1. monoclinic CaMoO4 (calcium molybdenum oxide) (space group P21/c): DFT (LDA) theoretical band gap 4.34 eV; vs experiment: CaMoO4 (I41/a): band gap 3.87 eV (powder, optical band gap)
2. tetragonal intermetallic Rh3Cu2In (space group P4/mmm), using the Rh3Zn2In cell parameters: HSE12s density of states within about 0.2 eV of the Fermi level 0.416 states/eV per atom, spin polarisation near the Fermi level -62.23 %, largest spin moment on one atom 1.379 μB
3. tetragonal LaPdGeO (space group P4/nmm): AM05 density of states within about 0.2 eV of the Fermi level 0.306 states/eV per atom
4. tetragonal intermetallic HfPd2Al (space group P4/mmm): TASK density of states within about 0.4 eV of the Fermi level 0.576 states/eV per atom
5. ZrTaSi (space group P4/nmm): r2SCAN+SOC volume 18.1 Å³ per atom
6. Mg4TeSe3 (space group Pm-3m), -2% biaxial strain in the (111) plane: PBEsol+D3(BJ)-ATM volume 20.4 Å³ per atom
7. orthorhombic intermetallic Ru2CdAl3 (space group Cmmm): DFT (PBEsol) lowest optical phonon at the zone centre (negative if imaginary) 91.05 cm⁻¹
8. TaSiSb (space group P4/nmm): MACE-MPA-0 (machine-learned potential) lowest optical phonon at the zone centre (negative if imaginary) 88.86 cm⁻¹
9. rhombohedral intermetallic CoAl4 (space group R-3m): EAM (force field) volume 15.5 Å³ per atom
10. CsKSb2STe2Se (space group P1): PET-MAD-S 1.6 (machine-learned potential) transverse speed of sound in a polycrystal 1.082 km/s, elastic Debye temperature 105.3 K
11. monoclinic SiS2 (space group P21/c): HSE06+D3(BJ) theoretical band gap 3.92 eV
12. trigonal Zr2C (zirconium carbide) (space group P-3m1): DFT (PBEsol) density of states within about 0.2 eV of the Fermi level 0.700 states/eV per atom, mean Fermi velocity 2.910 10⁵ m/s
13. Y2Rh2In (space group Immm): DFT (r2SCAN) volume 21.3 Å³ per atom
14. tetragonal SrAuCuSi2 (strontium gold copper silicide) (space group I-4m2): DFT (PBEsol) volume 18.1 Å³ per atom
15. monoclinic ordered AlSe0.5S0.5 (space group P2/m): DFT (r2SCAN) electron effective mass 0.48 electron masses
16. cubic AlSb, -3.6% biaxial strain parallel to (001), zero out-of-plane strain: DFT (PBEsol) lowest optical phonon at the zone centre (negative if imaginary) 336.4 cm⁻¹